Q: What does HSEsol give for MgAlReN₄ (space group P4₁22)?
A: The cell volume per atom is 10.3 A^3/atom.

Task: estimate the hybrid DFT (HSE06) result for RbCa2Th2Ti4VO16 (space group P21/c).
Answer: calculated minimum direct band gap 1.62 eV

Experimentally, SiTe2 (phase not stated) has a density of 4.39 g/cm³.
Q: What does r²SCAN+rVV10 give for silicon ditelluride (SiTe₂) (space group P6₃mc)?
A: The mass density is 5.64 g/cm³, the cohesive energy per atom is 3.24 eV/atom and the Fermi-level density of states is 0.526 per eV per atom.

Task: estimate the DFT (r2SCAN) result for Ba₂LaYPd₄ (space group Pm).
Answer: mass density 7.07 g/cm³, signed distance to the hull of all other phases (positive above) 14 meV/atom, cohesive energy per atom 4.29 eV/atom and Fermi-level density of states 0.62 per eV per atom

Task: estimate the DFT (r2SCAN) result for Zr₃Sb(110) (space group P4₂/n).
Answer: WF 3.43 eV

Task: estimate the DFT (r2SCAN) result for Ti₂O₂N (space group R3̄m).
Answer: mass density 4.22 g/cm³, signed distance to the hull of all other phases (positive above) 140 meV/atom, cohesive energy per atom 6.60 eV/atom and Fermi-level density of states 0.46 per eV per atom

Q: What does r²SCAN+rVV10 give for EuHg₇Zn₈Se₈S₈(011̄5) (space group R3m)?
A: The surface energy γ is 0.50 J m-2.

Task: estimate the DFT (r2SCAN) result for Ca₃CdO₄ (space group Pm3̄m).
Answer: formation energy -2.74 eV/atom

Q: What does DFT (r2SCAN) give for TaMoGaB3 (space group Cmcm)?
A: The cell volume per atom is 10.4 A^3/atom.

Q: What does DFT (r2SCAN) give for Ni₅CuGe₃ (space group P6₃/mcm)?
A: The formation energy is -0.20 eV/atom.

Task: estimate the DFT (r2SCAN) result for Co3NiAl2Si4 (space group P3m1).
Answer: cell volume per atom 12.1 A^3/atom

Measurements on the (100) surface of SnSe (Pnma) find an ionisation energy of 4.92 eV (orthorhombic (GeS-type, Pnma), (100) face, XPS secondary cut-off).
Task: estimate the r²SCAN+rVV10 result for orthorhombic stannous selenide(100) (space group Pnma).
Answer: ionisation energy 4.69 eV